CuNb₅ (No. 123) was studied in HSE06, where its computed bandgap energy equals 0.00 eV.
TlYbBr3 (Pm-3m) was studied in r2SCAN, where its ν_VRH equals 0.297.
Within r2SCAN, CuInGeS₃ (No. 40) is found to have a formation energy per atom of -0.39 eV atom⁻¹.
Ru4CoAu4 (I4/mmm) (-3.6% biaxial strain in the (100) plane, other dimensions held) was studied in r2SCAN, where its total magnetic moment per atom equals 0.47 μB per atom.
VTlF₈ (No. 38) (+1% strain applied along the [001] axis) was studied in rSCAN (remark: doubtful), where its direction-averaged hole mass m_h (harmonic mean) equals 0.903 mₑ.
SnHfLi₄Na₄O₈ (No. 2) was studied in r2SCAN, where its formation energy per atom equals -2.28 eV atom⁻¹.
Within DD-RSH-CAM, BiMgCsBr₆ (No. 163) is found to have a computed bandgap energy of 5.63 eV.
Within AM05, TiY₃O (No. 221) (at the lattice parameters of Y₃ZrO) is found to have a total magnetic moment per atom of 0.27 μB per atom.
Within r2SCAN, MoTiS₄ (No. 187) (+2% equibiaxial strain in (0001)) is found to have a DOS within ~0.2 eV of E_F of 0.350 states/eV per atom.
Within MN12-SX, Ge₂Ga₂Te₅ (No. 164) (+1% equibiaxial strain in (0001)) is found to have a DOS within ~0.2 eV of E_F of 0.185 states/eV per atom.
Ba2TlSbO6 (P4/mmm) (P4/mmm order with 33% unlike pairs) was studied in PET-MAD-S 1.6 (machine-learned potential), where its energy difference ΔE with respect to the Fm3̄m ordered configuration equals 62.59 meV atom⁻¹.
kyanite (Al₂SiO₅) (-3.6% equibiaxial strain in (100)) was studied in PET-OMat-S+D3(BJ) (machine-learned potential), where its mean atomic volume equals 8.8 Å^3/atom. Measurements on unstrained Al2SiO5 (P-1) find a volume of 9.19 Å³/atom (diffraction).